How well do first-principles methods describe Lu2Si2O7 (C2/m)?

Volume
- calculated, BLYP+D3: 12.91 Å³/atom
- calculated, AM05: 12.62 Å³/atom
- calculated, rev-vdW-DF2: 12.7 Å³/atom
- calculated, PBE0: 12.61 Å³/atom
- calculated, r2SCANh: 12.49 Å³/atom
- calculated, r2SCAN: 12.54 Å³/atom
- calculated, HISS: 12.5 Å³/atom
- calculated, PBEsol: 12.56 Å³/atom
- calculated, LDA: 12.26 Å³/atom
- calculated, PBE: 12.68 Å³/atom
- calculated, MACE-MPA-0+D3(BJ) (machine-learned potential): 12.52 Å³/atom
- calculated, HSE06: 12.62 Å³/atom
- calculated, PET-OMAD-S (machine-learned potential): 12.72 Å³/atom
- calculated, SCAN+rVV10: 12.42 Å³/atom
- expt.: 12.51 Å³/atom (293 K, diffraction)

Lattice thermal conductivity at 300 K
- calculated, PBEsol: 8.868 W/(m K)
- calculated, Boltzmann equation in PET-MAD, on a structure that the potential relaxed and DFT didn't, by the Boltzmann equation in a learned potential: 7.45 W/(m K)
- calculated, Boltzmann equation in the hybrid HSE06, by the Boltzmann equation in HSE06: 9.88 W/(m K)
- calculated, r2SCAN: 9.1 W/(m K)
- calculated, PET-MAD-S 1.6 (machine-learned potential): 8.309 W/(m K)
- calculated, Boltzmann equation in r2SCAN: 9.22 W/(m K)
- calculated, Slack's formula on r2SCAN's elastic constants: 7.2 W/(m K)
- expt.: 8.7 W/(m K) (thermal conductivity, polycrystal, 295 K, steady-state thermoreflectance)
- expt.: 4.4 W/(m K) (thermal conductivity, 295 K)

Young's modulus
- calculated, PBEsol: 172 GPa
- calculated, SevenNet-0 (machine-learned potential): 167.6 GPa
- calculated, SevenNet-l3i5 (machine-learned potential): 174.3 GPa
- calculated, MACE-MPA-0 (machine-learned potential): 183.9 GPa
- calculated, PET-OMAD-S (machine-learned potential): 157.4 GPa
- calculated, r2SCAN: 184 GPa
- calculated, CHGNet 0.3.0 (machine-learned potential): 152.4 GPa
- expt.: 178 GPa
- expt.: 198 GPa (beta (type C), ceramic, 300 K, nanoindentation)

Density
- calculated, PBE: 6.07 g/cm³
- calculated, r2SCAN+rVV10: 6.25 g/cm³
- calculated, PBE0: 6.2 g/cm³
- calculated, PBEsol: 6.226 g/cm³
- calculated, HSE06: 6.2 g/cm³
- calculated, r2SCAN: 6.24 g/cm³
- calculated, r2SCANh: 6.26 g/cm³
- expt.: 6.02 g/cm³ (type C (monoclinic), powder, 293 K, pycnometer)
- expt.: 6.23 g/cm³ (thortveitite type, monoclinic)
- expt.: 6.1 g/cm³ (type C (monoclinic), powder, X-ray density)

Band gap
- calculated, HSE06: 6.52 eV
- calculated, PBE0: 7.25 eV
- calculated, PBE+D3(BJ): 4.79 eV
- calculated, vdW-DF-C09: 4.60 eV
- calculated, PBEsol: 4.61 eV
- calculated, BLYP+D3: 4.69 eV
- calculated, MVS: 5.65 eV
- calculated, mTASK: 8.02 eV
- calculated, r2SCAN+D4: 5.31 eV
- calculated, mBJ: 7.33 eV
- calculated, TASK: 7.28 eV
- calculated, GW (G0W0 from r2SCAN): 7.60 eV
- calculated, r2SCAN50: 9.85 eV
- calculated, r2SCAN: 5.31 eV
- expt.: 7.15 eV (optical gap, 10 K, exciton peak in synchrotron VUV luminescence excitation)

Thermal expansion at 300 K
- calculated, PBEsol, quasi-harmonic to first order: 1.9 10⁻⁶/K
- calculated, r2SCAN, fully quasi-harmonic: 2.1 10⁻⁶/K
- calculated, PBEsol: 1.331 10⁻⁶/K
- calculated, fully quasi-harmonic phonons in HSE06 (with r2SCAN's k-mesh correction): 2.3 10⁻⁶/K
- calculated, PET-OMAD-S (machine-learned potential): -1.973 10⁻⁶/K
- calculated, first-order quasi-harmonic phonons in HSE06 (with r2SCAN's k-mesh correction): 2.3 10⁻⁶/K
- calculated, r2SCAN, quasi-harmonic to first order: 2 10⁻⁶/K
- calculated, r2SCAN: 2 10⁻⁶/K
- expt.: 5.4 10⁻⁶/K (polycrystal, 295 to 1523 K, dilatometry up to 1250 °C)